Computed values

DFT (PBEsol) gives In4PAsBi2 [Amm2, No. 38] a bulk modulus of 45 GPa.
DFT (PBEsol) gives HfZrNb2Sn2 [Fmm2, No. 42] a bulk modulus of 136 GPa.
DFT (PBEsol) predicts that Sc3GaAlN5 [Imm2] has a bulk modulus of 217 GPa.
DFT (PBEsol) gives Ba3SrPt4Te4 [C2/m] a bulk modulus of 65 GPa.
HSE06 hybrid DFT predicts that V6IrAu [Pm-3] has a bulk modulus of 235 GPa.
DFT (PBEsol) gives La2IrRhAu [Pm, No. 6] a bulk modulus of 94 GPa.
DFT (PBEsol) predicts that SnSi3O8 [Immm] has a bulk modulus of 256 GPa.
DFT (PBEsol) predicts that SnGeSeTe [R3m] has a bulk modulus of 44 GPa.
DFT (PBEsol) predicts that Ti3Ru3IrPt2Sn3 [Imm2, No. 44] has a bulk modulus of 218 GPa.
SevenNet-0 (machine-learned potential) predicts that K2HOCl [P2_1/m, No. 11] has a bulk modulus of 15 GPa.
PET-OMat-S (machine-learned potential) predicts that Zr2Ti3VN8 [Cm, No. 8] has a bulk modulus of 227 GPa.
DFT (PBEsol) gives Y5InTe4 [I4/m, No. 87] a bulk modulus of 64 GPa.
DFT (PBEsol) predicts that Ca2LaY [P4mm] has a bulk modulus of 25 GPa.
PET-OMat-S (machine-learned potential) predicts that YNpSb2 [P4/mmm, No. 123] has a bulk modulus of 56 GPa.
DFT (PBEsol) predicts that Mo2IrCo [P4/mmm, No. 123] has a bulk modulus of 309 GPa.
EAM (force field) gives Ti5Ni4Pd2Al [Imm2, No. 44] a bulk modulus of 120 GPa.
SevenNet-l3i5+D3(BJ) (machine-learned potential) gives WMoSe2Te2 [C2/m] a bulk modulus of 53 GPa.
DFT (PBEsol) gives Sc2O3 [R-3c, No. 167] a bulk modulus of 187 GPa. Measurements on Sc2O3 (Ia-3) find a bulk modulus of 189 GPa (powder, equation of state).
PET-OMat-S (machine-learned potential) predicts that NiCuAl2 [Fm-3m, No. 225] has a bulk modulus of 140 GPa.
DFT (PBEsol) gives Zr3Ti2Ir3 [P6_3/mcm, No. 193] a bulk modulus of 182 GPa.
DFT (PBEsol) predicts that RbSrSb [P4/nmm, No. 129] has a bulk modulus of 16 GPa.
MACE-MPA-0 (machine-learned potential) predicts that Ti2CrCo [Fm-3m, No. 225] has a bulk modulus of 168 GPa.
PET-MAD-S 1.6 (machine-learned potential) gives Cs2IBr3F2 [I4mm, No. 107] a bulk modulus of 15 GPa.
DFT (PBEsol) gives Sr2YAgSe4 [P2/m, No. 10] a bulk modulus of 56 GPa.
rVV10 gives PbBi2S4 [R-3m, No. 166] a bulk modulus of 41 GPa. When PbBi2S4 (galenobismutite, Pnma) is measured, the bulk modulus is 43.9 GPa (single crystal, single-crystal X-ray diffraction).
SevenNet-l3i5 (machine-learned potential) predicts that Pd2TeSe6 [P-31m] has a bulk modulus of 26 GPa.
MACE-MPA-0 (machine-learned potential) gives Ru2PN3 [Pm, No. 6] a bulk modulus of 125 GPa.
PET-MAD-S 1.6 (machine-learned potential) gives CsLi2Sb [Pmmn] a bulk modulus of 15 GPa.
PET-OMAD-S (machine-learned potential) gives Pb3Sn2Se2Te3 [C2/m, No. 12] a bulk modulus of 44 GPa.
MACE-MPA-0 (machine-learned potential) predicts that Ti2Ta2Ru3Cu [R3m, No. 160] has a bulk modulus of 187 GPa.
PET-OMAD-S (machine-learned potential) gives Zr4BTe4 [C2/m, No. 12] a bulk modulus of 58 GPa.
MACE-MPA-0 (machine-learned potential) predicts that CaNiAsN [P4/nmm] has a bulk modulus of 109 GPa.